When niobium-site erbium (ErNb) in B-Nb2O5 (1 in 8) is calculated with PBEsol, the cell length a is 12.89 Å, the lattice parameter b is 4.919 Å, the cell parameter along the c axis is 5.633 Å, the mean dopant-site bond length (CN = 6) is 2.147 Å and the relative change in volume per atom is 2.706 %.
When monoclinic Ti3Ni2Si4 [C2/m] is calculated with r²SCAN, the cell length a is 9.269 Å, the lattice parameter b is 3.838 Å and the cell parameter along the c axis is 7.347 Å.
When orthorhombic La2InGe [Amm2] is calculated with r²SCAN, the cell length a is 4.321 Å, the lattice parameter b is 4.722 Å and the cell parameter along the c axis is 11.77 Å.
We ran r²SCAN on vanadium-site niobium (Nb_V) in monoclinic Y2VO5 [C2/c] (1 in 4) and found that its cell length a is 15.23 Å, its lattice parameter b is 6.762 Å, its cell parameter along the c axis is 10.27 Å, its mean dopant-site bond length (CN = 4) is 1.879 Å and its relative change in volume per atom is 0.492 %.
When nitrogen-site hydrogen (HN) in rhombohedral Al6C3N2 [R-3m] (1 in 8) is calculated with r²SCAN, the cell length a is 3.271 Å, the cell parameter along the c axis is 40.09 Å and the relative change in volume per atom is 0.444 %.
When cubic Sc2Co6B [Fm-3m] is calculated with r²SCAN, the cell length a is 7.427 Å.
We ran r²SCAN on MgY3Ir2RhZn2 [Amm2] and found that its cell length a is 3.932 Å, its lattice parameter b is 12.41 Å and its cell parameter along the c axis is 7.128 Å.
When EuFe4Sb12 [Im-3] is calculated with PBEsol (remark: not the ground state), the cell length a is 9.056 Å. Experiment gives EuFe4Sb12 (Im-3) a = 9.17 Å (polycrystal, powder X-ray diffraction).
When nitrogen-site carbon (CN) in tetragonal Th2NBiO [I-4m2] (1 in 5) is calculated with r²SCAN, the cell length a is 4.087 Å, the cell parameter along the c axis is 13.20 Å, the mean dopant-site bond length (CN = 4) is 2.363 Å and the relative change in volume per atom is 1.448 %.
We ran HSE06+D3 on bromine-site selenium (SeBr) in orthorhombic Tl2O2ClBr [Pmm2] (1 in 4) and found that its cell length a is 3.739 Å, its lattice parameter b is 4.138 Å, its cell parameter along the c axis is 8.602 Å, its mean dopant-site bond length (CN = 2) is 2.703 Å and its relative change in volume per atom is -0.426 %.
When orthorhombic LaRu2AlO6 [Pmn21] is calculated with r²SCAN, the cell length a is 7.643 Å, the lattice parameter b is 5.542 Å, the cell parameter along the c axis is 5.186 Å, the ρ_calc is 7.015 g/cm^3, the mean distance to the closest neighbouring atom is 1.980 Å and the shortest interatomic distance d_min is 1.876 Å.
When a Br substitutional on As in chalcopyrite As2GeZn [I-42d, #122] (on 1 of 16 sublattice sites) is calculated with r²SCAN, the cell length a is 5.691 Å, the cell parameter along the c axis is 11.36 Å, the mean dopant-site bond length (CN = 4) is 2.767 Å and the relative change in volume per atom is 2.022 %.
We ran HSE06 on nitrogen-site phosphorus (PN) (site 3 of 4) in monoclinic Sr2NbN3 [C2/c] (1 in 12) and found that its cell length a is 6.075 Å, its lattice parameter b is 11.49 Å, its cell parameter along the c axis is 12.80 Å, its average distance from the dopant site to its nearest neighbor is 2.375 Å and its relative change in volume per atom is 5.377 %.
We ran HSE06 on oxygen-site sulfur (SO) (next to 1 Sn) in monoclinic CaSnO3 [P21/c] (1 in 24) and found that its cell length a is 6.584 Å, its lattice parameter b is 5.499 Å, its cell parameter along the c axis is 7.357 Å, its average distance from the dopant site to its nearest neighbor is 2.337 Å and its relative change in volume per atom is 2.781 %.
We ran r²SCAN on Fe3Al5 [P4/mmm] and found that its cell length a is 2.934 Å, its cell parameter along the c axis is 11.36 Å, its ρ_calc is 5.134 g/cm^3, its mean distance to the closest neighbouring atom is 2.438 Å and its shortest interatomic distance d_min is 2.408 Å.
When monoclinic In4HgTe3 [P2/c] is calculated with r²SCAN, the cell length a is 7.675 Å, the lattice parameter b is 8.800 Å and the cell parameter along the c axis is 7.539 Å.
When tetragonal Mn3Si4 [I4/mmm] is calculated with PBEsol, the cell length a is 2.874 Å and the cell parameter along the c axis is 18.40 Å.
We ran r²SCAN on nitrogen-site carbon (CN) (site 2 of 3) in tetragonal Ti8N4O [P-4m2] (1 in 8) and found that its cell length a is 4.199 Å, its cell parameter along the c axis is 8.540 Å, its mean dopant-site bond length (CN = 6) is 2.119 Å and its relative change in volume per atom is 0.657 %.
When monoclinic BaAgSbSe3 [P21/m] is calculated with r²SCAN, the cell length a is 8.661 Å, the lattice parameter b is 4.290 Å and the cell parameter along the c axis is 9.531 Å.
We ran r²SCAN on indium-site silver (AgIn) in cubic AuCu4In [F-43m] (1 in 4) and found that its cell length a is 6.941 Å, its mean dopant-site bond length (CN = 16) is 2.893 Å and its relative change in volume per atom is -0.889 %.
We ran r²SCAN on tetragonal CaCu2Al2 [I4/mmm] and found that its cell length a is 4.175 Å, its cell parameter along the c axis is 20.43 Å, its ρ_calc is 4.125 g/cm^3, its mean distance to the closest neighbouring atom is 2.610 Å and its shortest interatomic distance d_min is 2.442 Å.
We ran r²SCAN on monoclinic InAl5As6 [C2] and found that its cell length a is 12.84 Å, its lattice parameter b is 5.746 Å and its cell parameter along the c axis is 8.123 Å.
We ran r²SCAN on silicon-site lead (PbSi) in trigonal Mg2SiO4 [P-3m1] (1 in 4) and found that its cell length a is 5.981 Å, its cell parameter along the c axis is 4.942 Å, its mean dopant-site bond length (CN = 4) is 2.045 Å and its relative change in volume per atom is 5.470 %.
When palladium-site cadmium (CdPd) in tetragonal Au2PdSn [I-4m2] (1 in 8) is calculated with r²SCAN, the cell length a is 4.119 Å, the cell parameter along the c axis is 8.540 Å, the mean dopant-site bond length (CN = 12) is 2.995 Å and the relative change in volume per atom is 1.435 %.
We ran r²SCAN on carbon-site boron (BC) (site 2 of 2) in monoclinic Si7C [Cm] (1 in 4) and found that its cell length a is 13.75 Å, its lattice parameter b is 3.611 Å, its cell parameter along the c axis is 12.66 Å, its mean dopant-site bond length (CN = 4) is 2.090 Å and its relative change in volume per atom is 0.687 %.
We ran r²SCAN on monoclinic Y4N2STe2 [C2/m] and found that its cell length a is 13.88 Å, its lattice parameter b is 4.022 Å, its cell parameter along the c axis is 10.44 Å, its ρ_calc is 5.097 g/cm^3, its mean distance to the closest neighbouring atom is 2.439 Å and its cell angle beta (conventional cell) is 131.4 degrees.
When orthorhombic HgZn3S2Se2 [Pmm2] is calculated with HSE06, the cell length a is 3.995 Å, the lattice parameter b is 4.016 Å, the cell parameter along the c axis is 11.43 Å, the ρ_calc is 5.602 g/cm^3, the mean distance to the closest neighbouring atom is 2.428 Å and the mean separation ⟨d⟩ between mercury and its 4 closest neighbors is 2.595 Å.
We ran r²SCAN on vanadium-site titanium (Ti_V) in tetragonal VW3Cr4 [P4/mmm] (1 in 4) and found that its cell length a is 2.994 Å, its cell parameter along the c axis is 11.94 Å, its mean dopant-site bond length (CN = 8) is 2.590 Å and its relative change in volume per atom is 0.608 %.
We ran r²SCAN on Bi substituting for Te (site 4 of 5) in Hg5ZnSeTe5 [P1] (1 in 15) and found that its cell length a is 4.523 Å, its lattice parameter b is 9.134 Å, its cell parameter along the c axis is 10.24 Å, its mean dopant-site bond length (CN = 4) is 2.784 Å and its relative change in volume per atom is 0.234 %.
We ran PBEsol on aluminum-site nickel (NiAl) in B2 CoAl [Pm-3m] (1 in 16) and found that its cell length a is 2.817 Å, its mean dopant-site bond length (CN = 8) is 2.436 Å and its relative change in volume per atom is -0.538 %.
We ran r²SCAN on oxygen-site nitrogen (NO) in anti-CdI2-type Ti2O [P-3m1] (11.1% N) and found that its cell length a is 2.960 Å, its cell parameter along the c axis is 4.796 Å, its mean dopant-site bond length (CN = 6) is 2.096 Å and its relative change in volume per atom is 0.192 %.
When monoclinic Ta2Mo2S3Se5 [Cm] is calculated with r2SCAN+D3(BJ), the cell length a is 26.02 Å, the lattice parameter b is 3.329 Å, the cell parameter along the c axis is 5.779 Å, the ρ_calc is 7.099 g/cm^3, the mean distance to the closest neighbouring atom is 2.481 Å and the cell angle beta (conventional cell) is 102.5 degrees.